formula, space group, case, measured, method, remark, result
CoPtCu2, P4mm, "(110) surface, 3.8 Å film", -, PBEsol+SOC, -, calculated band gap Eg 0.00 eV
(100) HgCd2Te3 surface, Pmn2_1, 6.9 Å film, -, r²SCAN+rVV10, -, E_vac − E_CBM 3.77 eV
SnGe2SiTe5S3, P1, -, -, GGA-PBEsol, -, enthalpy of mixing ΔH_mix from the P-4 end members SnGe2SiTe8 and SnGe2SiS8 4.300 meV atom⁻¹
(100) InMg2NaSe4 surface, I-42m, 12.5 Å film, -, HISS, -, calculated band gap Eg 2.46 eV
(11-20) hexagonal delafossite CuYO2 surface, -, 3.5 Å film, -, HSE, -, ionization potential 5.79 eV
AlHf3N, Cmcm, "Mg_Hf (15-fold site), 1 in 18", -, HSE, -, DOS within ~0.4 eV of EF 0.382 states/eV per atom
(100) NiCo2Fe2 surface, I4mm, 3.7 Å film, -, HSEsol, "doubtful: the run may have ended in a false, metastable or unconverged electronic or spin state", DOS within ~0.2 eV of EF 0.269 states/eV per atom; DOS spin polarization near EF -8.55 %; highest spin magnetic moment among all atomic sites 3.215 μ_B
Ni5Pt5Co2, C2/m, "neutral V_Co, 36-atom cell, from the pure elements", -, r²SCAN, -, formation enthalpy 1.44 eV
Ni10Si2Se3S, Amm2, -, -, r²SCAN+D3(BJ), -, mean S–neighbor distance (4 nearest neighbors) 2.185 Å
rock-salt MgSe, Fm-3m, "Bi substituting for Se, 1 in 27", -, r²SCAN+D3(BJ), -, energy of substitution 4.31 eV
SnPt3Sr2, R-3m, "neutral Pt_i, 24-atom cell", -, r²SCAN, -, largest host-atom relaxation distance 1.107 Å
NiCu3PtNb, R3m, -, -, DFT-LDA, "doubtful: the average over energy may be far from the value at the Fermi level itself, and can even change the other way", DOS within ~0.4 eV of EF 0.524 states/eV per atom
Sn3S2Se4, C2/m, "2D sheet, 1 layer", -, rev-vdW-DF2, -, heat of formation -0.32 eV atom⁻¹
beta-GaSe, -, "Pt_Ga, 1 in 16", -, PET-OMat-S+D3(BJ) (machine-learned potential), -, energy of substitution 2.11 eV
(100) SnCs2Br4I2 surface, I4/mmm, 15.9 Å film, -, GGA-PBEsol, -, E_vac − E_CBM 5.40 eV
Ti4TaC5, I4/m, -, -, r²SCAN, -, DOS within ~0.2 eV of EF 0.199 states/eV per atom
Mg3Au2Ag2, R-3m, "(0001) surface, 13.4 Å film", -, HISS, doubtful, work function Φ 3.71 eV
CrBr2, P4_2/mnm, -, "CrBr2 (monoclinic, C2/m): formation enthalpy -72.2 kcal/mol (298 K)", vdW-DF2, doubtful: it includes the strain energy of another functional's geometry, heat of formation -0.91 eV atom⁻¹
Ga5RhSc, P4/mmm, "neutral V_Rh, 28-atom cell", -, GGA-PBEsol, -, DOS within ~0.4 eV of EF 0.345 states/eV per atom
Sn3VS8, R-3m, -, -, HSE, -, highest spin magnetic moment among all atomic sites 1.243 μ_B
YRh4Si2, P42/mnm, "neutral Y vacancy, 28-atom cell", -, DFT-LDA, -, DOS within ~0.4 eV of EF 0.763 states/eV per atom
rutile (TiO2), -, -, "formation enthalpy -943.9 kJ/mol (298 K, CODATA review of thermochemical data)", r²SCAN+rVV10, doubtful: it includes the strain energy of another functional's geometry, heat of formation -3.39 eV atom⁻¹
In7N2PAs4, Imm2, "neutral V_N (site 1 of 2), 28-atom cell, from the pure elements", -, GAM, doubtful: it includes the strain energy of another functional's geometry, formation enthalpy -0.12 eV
CsRbPdS2, Imm2, "neutral Li interstitial, 35-atom cell", -, r²SCAN, -, largest host-atom relaxation distance 0.750 Å